Computed values

Compound	Symmetry	Case	experiment	Theory	Remark	Calculated band gap [eV]
Co4AgAl5	P4/mmm	(110) surface, 8.0 Å film	-	HISS	-	0.00
BaAu₄As₂	#12	-	-	HISS	-	0.00
KPrO₂(112̄0) surface	#166	3.6 Å film	-	DFT-HSE06	doubtful	1.64
AlIn₄NAs₃Sb	#8	-	-	DFT-PBEsol	-	0.00
Nb5Ge	Cmmm	-	-	vdW-DF	-	0.00
CoMnS₃(100) surface	#11	11.3 Å film	-	HISS	-	0.00
Sb2SeTe2	P21/m	sheet, 3 layers	bulk Sb2SeTe2 (alloy, R-3m): band gap 0.24 eV (300 K, infrared transmission)	r2SCAN+D3(BJ)	-	0.55
CsLi₃Ta₃NbS₁₂	#148	-	-	DFT-r2SCAN	-	0.32